perovskite strontium molybdate(IV) in Pm3̄m by r²SCAN (remark: without LO-TO splitting) -> top optical phonon 628 cm-1
AgCl₂Cu in P4̄m2 by PBE+D3(BJ) -> volume 19.5 Å³/atom
titanium dioxide in Fd3̄m by GGA-PBEsol -> calculated band gap 3.28 eV; vs experiment: TiO2 (phase not stated): band gap = 3.05 eV (above 800 K)
TaAl in R-3m by GGA-PBEsol -> volume 16.9 Å³/atom
BrClCsIPb in Pmmm, +4.5% shear deformation between [010] and [100] by GGA-PBEsol -> hole mass (harmonic mean over directions) 0.140 m_e, energy relative to the unstrained cell 1.633 meV/atom, shear stress 0.280 GPa
KSbSe₂ in P2/c, +1.5% [001] uniaxial strain by HSE06@PBE -> calculated band gap 1.82 eV
CuGaO2 in Cmc21, +1.5% biaxial strain in the (001) plane by rev-vdW-DF2 -> energy relative to the unstrained cell 3.109 meV/atom, mean in-plane stress, positive in tension 2.973 GPa
Br₄Hf₂N₄TiZr, nanosheet, both in-plane lattice constants changed by +2.25% by HSE (remark: doubtful) -> electron affinity 4.87 eV
HfMo₂Si₄Ti in Pm by PET-OMat-S (machine-learned potential) -> lowest optical phonon at the zone centre (negative if imaginary) 127.9 cm⁻¹
PbNi2V2O8 in R-3 by PBE+U -> volume 12.6 Å³/atom
As₂BaCu₂ in C2/m by RPBE -> density of states within about 0.2 eV of the Fermi level 0.440 states/eV per atom
Sr2TiMnO6 in P4/mmm, +1.6% biaxial strain in the (001) plane, other dimensions held by GGA-PBEsol (remark: not the ground state; doubtful) -> density of states within about 0.2 eV of the Fermi level 0.108 states/eV per atom, spin polarisation near the Fermi level 92.97 %
BrMnN in P6̄m2, pressure: 3 GPa by r2SCANh (remark: not the ground state) -> net moment 1.33 μB/atom
Co₃Cu in P3̄m1, (112̄0) plane strained biaxially by -0.75% by MEAM (force field) -> volume 11.2 Å³/atom
Bi4O4TeSe in Cmmm, +1% uniaxial strain along [010] by r²SCAN -> energy relative to the unstrained cell 0.461 meV/atom, uniaxial stress, positive in tension 0.937 GPa
O₆PbTi₂Zr in I4̄2m by GGA-PBEsol -> density 7.120 g/cm³, mean distance to the nearest neighbour 2.073 Å, lattice constant a 5.377 Å, lattice constant c 7.908 Å, mean distance from the Ti site to its 6 nearest neighbours 1.998 Å
GdMn4In8 in I4/mmm by PBE+U -> volume 20.9 Å³/atom
LaCeBr6 in P-6, +1.5% uniaxial strain along [0001] by MACE-MPA-0 (machine-learned potential) -> volume 31.7 Å³/atom
AgInO₆Si₂ in I4̄2m, pressure: 8 GPa by GGA-PBE -> lattice constant a 5.030 Å, lattice constant c 7.283 Å, density 6.757 g/cm³, mean distance to the nearest neighbour 1.916 Å, shortest distance from Si to its first shell of neighbours 1.821 Å, longest distance from Si to its first shell of neighbours 1.826 Å
β-CdH₂O₂, biaxially strained by -2.4% in the (0001) plane, cell otherwise fixed by PBE+D3(BJ) (remark: without LO-TO splitting) -> top optical phonon 3684 cm-1; vs experiment: unstrained CdH2O2 (P-3m1): highest zone-centre phonon = 3607 cm⁻¹ (powder, infrared absorption)
Nb₃Si₂V₃ in R32 by MACE-MPA-0 (machine-learned potential) -> volume 14.8 Å³/atom
PbSiO3 in Pm-3m, +0.8% biaxial strain in the (111) plane by WC -> mean electron mass 0.28 m_e
potassium hexachlorostannate in Fm3̄m, under uniaxial strain of +2.4% in the [110] direction, other dimensions fixed by PW91 -> energy relative to the unstrained cell 0.537 meV/atom, uniaxial stress, positive in tension 0.393 GPa
AuCuSn₂ in P3̄m1, +1.5% [11̄00] uniaxial strain by GGA-PBE -> energy relative to the unstrained cell 0.336 meV/atom, uniaxial stress, positive in tension 0.589 GPa